Simulation summary

formula; space group; case; theory; result; experiment
B2NP; Cm; -; GFN1-xTB (tight binding); "G_VRH 90.37 GPa; aggregate Young's modulus Y (VRH) 233.7 GPa; Poisson's ratio (Hill) 0.293; polycrystalline longitudinal sound velocity 10.47 km/s; isotropic aggregate V_S 5.668 km/s; elastic Debye temperature θ_D 879.1 K"; -
InAlN2; R-3m; (0001) in-plane biaxial strain of +1%; PBEsol; "G_VRH 127.2 GPa; aggregate Young's modulus Y (VRH) 314.9 GPa; elastic modulus C11 381.4 GPa; elastic modulus C12 122.1 GPa; elastic modulus C13 86.54 GPa"; -
hexagonal diamond Si; P63/mmc; pressure: 8 GPa; PBEsol; "G_VRH 60.82 GPa; aggregate Young's modulus Y (VRH) 157.2 GPa; elastic modulus C11 220.1 GPa; elastic modulus C12 84.48 GPa; elastic modulus C13 68.28 GPa; elastic modulus C33 253.5 GPa"; "Si (Fd-3m): shear modulus 66.6 GPa (isotropic aggregate from single-crystal elastic constants); Si (Fd-3m) at ambient pressure: Young's modulus 170 GPa (single crystal, LSI chip)"
CdHgS2; P-4m2; -; PBEsol; "G_VRH 16.56 GPa; aggregate Young's modulus Y (VRH) 45.56 GPa; highest zone-center phonon frequency of the computed cell 282.5 cm^-1; mixing enthalpy with respect to F-43m HgS and F-43m CdS 3.352 meV per atom; Poisson's ratio (Hill) 0.376; polycrystalline longitudinal sound velocity 3.655 km/s"; -
alpha-LiAlO2; R-3m; -; PET-OMAD-S (machine-learned potential); "G_VRH 96.80 GPa; aggregate Young's modulus Y (VRH) 236.0 GPa; elastic modulus C11 410.3 GPa; elastic modulus C12 82.21 GPa; elastic modulus C13 24.75 GPa; elastic modulus C33 237.4 GPa"; -
rock-salt NaCl; -; -; PET-OMAD-S (machine-learned potential); "G_VRH 15.34 GPa; aggregate Young's modulus Y (VRH) 38.25 GPa; elastic modulus C11 53.77 GPa; elastic modulus C12 10.94 GPa; elastic modulus C44 12.23 GPa; Poisson's ratio (Hill) 0.247"; shear modulus 15.3 GPa (halite), Young's modulus 40 GPa (polycrystal, hot forged), C11 49.36 GPa, C12 12.3 GPa (adiabatic), C44 12.78 GPa (single crystal, 270 K), Poisson's ratio 0.26 (single crystal, 300 K, isotropic average of handbook single-crystal elastic constants)
rock-salt CsH; -; -; PET-OMAD-S (machine-learned potential); "G_VRH 6.62 GPa; aggregate Young's modulus Y (VRH) 16.06 GPa; elastic modulus C11 24.29 GPa; elastic modulus C12 1.84 GPa; elastic modulus C44 4.58 GPa; Poisson's ratio (Hill) 0.213"; -
Cs2GeCl6; Fm-3m; -; PBEsol; "G_VRH 6.20 GPa; aggregate Young's modulus Y (VRH) 15.79 GPa; elastic modulus C11 17.84 GPa; elastic modulus C12 8.42 GPa; elastic modulus C44 7.46 GPa"; -
HfNi2Si2; I4/mmm; -; PET-OMAD-S (machine-learned potential); "G_VRH 68.71 GPa; aggregate Young's modulus Y (VRH) 182.3 GPa; elastic modulus C11 242.4 GPa; elastic modulus C12 125.0 GPa; elastic modulus C13 148.8 GPa; elastic modulus C33 254.5 GPa"; -
WMo5Pt2; P-4m2; -; PET-OMat-S (machine-learned potential); "G_VRH 76.56 GPa; aggregate Young's modulus Y (VRH) 208.6 GPa; elastic modulus C11 412.4 GPa; elastic modulus C12 176.2 GPa; elastic modulus C13 169.1 GPa; elastic modulus C33 417.5 GPa"; -
rock-salt RbI; Fm-3m; -; PBEsol; "G_VRH 5.30 GPa; aggregate Young's modulus Y (VRH) 13.71 GPa; elastic modulus C11 27.35 GPa; elastic modulus C12 2.93 GPa; elastic modulus C44 2.79 GPa"; shear modulus 5.02 GPa (rock salt, 300 K, Hill average of measured single-crystal constants, ultrasonic pulse), Young's modulus 13.04 GPa (NaCl structure, polycrystal, 298 K, Voigt-Reuss-Hill average of single-crystal constants, from single-crystal elastic constants), C11 25.56 GPa (cubic, single crystal, 300 K), C12 3.82 GPa (cubic, single crystal, 300 K), C44 2.9 GPa (single crystal, 298 K, adiabatic)
elpasolite Cs2NaScF6; Fm-3m; -; PBEsol; "G_VRH 21.12 GPa; aggregate Young's modulus Y (VRH) 53.80 GPa; elastic modulus C11 63.28 GPa; elastic modulus C12 27.83 GPa; elastic modulus C44 23.74 GPa"; -